Simulation summary

According to HSE06, monoclinic RbCd(SCN)$_3$ in P2$_1$/c has an E$_{form}$ of -0.1 eV per atom.

At the phonons at Γ and the response to a field (r2SCAN+rVV10) level, tetragonal ordered In$_{0.5}$Al$_{0.5}$Sb in P-4m2 shows an ε$_s$ (AMSET input) of 13.7 and an effective polar-optical-phonon (POP) energy of 24 meV.

At the DD-RSH-CAM with spin-orbit coupling level, stannite CuZn$_2$InSe$_4$ shows a computed difference between the lowest direct and fundamental band gaps (E$_{dir}$ − E$_g$) in DD-RSH-CAM of 0.00 eV.

At the HSE06 level, rhombohedral ordered Bi$_2$Te$_{1.5}$S$_{1.5}$ in R3m shows a computed energy gap of 0.7 eV. Measurements on Bi2Te1.5S1.5 (alloy, R-3m) find a band gap of 0.2 eV (ARPES at 10-80 K).